Simulation summary

Ga2MoO5 (C2/m) by r²SCAN -> density 5.52 g/cm3, decomposition energy ΔEd (compound minus competing phases) 55 meV atom⁻¹, E_coh 5.23 eV atom⁻¹
Fe10V9O30 (No. 1) by r²SCAN+U -> calculated lowest direct bandgap 0.60 eV
Ti2RuO6 (No. 31) by r²SCAN+U -> bulk modulus B0 242 GPa
Nb2Cr2C3 (R-3m), (01-18) surface by r²SCAN -> work function φ 3.94 eV
AuCd (No. 198) by r²SCAN -> atomic volume 19.3 Å³ per atom; vs experiment: AuCd (Pm-3m): volume 18.30 Å³/atom (diffraction)
NbGe5 (No. 3) by r²SCAN -> formation energy 0.02 eV atom⁻¹
tetragonal tungsten silicide (No. 139), (103) surface plane by r²SCAN -> work function φ 4.55 eV; vs experiment: WSi2 (I4/mmm): work function 4.7 eV (300 K)
Ba5Ir2O10 (No. 20) by HSE06 -> calculated energy band gap 1.33 eV
B2 TiBe, (221) surface plane by r²SCAN -> γ_surf 2.78 J m-2
CaMn3O4 (I-42m) by r²SCAN -> energy gain of the lowest magnetic state found (collinear or noncollinear) over the trial's own order 18.1 meV per magnetic atom, noncollinear stabilization energy with the crystal structure held fixed 21.0 meV per magnetic atom, angle between the nearest non-collinear spins 124 degrees, energy lowering from the most stable collinear to a non-collinear spin structure 18.1 meV per magnetic atom, energy gain of noncoplanar order over the lowest coplanar or collinear state 0.0 meV per magnetic atom, EFM − E_min (minimum over collinear and non-collinear orders) 221 meV per magnetic atom
Sc2NiCu (Pm-3m) by r²SCAN -> bulk modulus B0 106 GPa
Al2B (No. 2) by r²SCAN -> net magnetization 0.00 μ_B/atom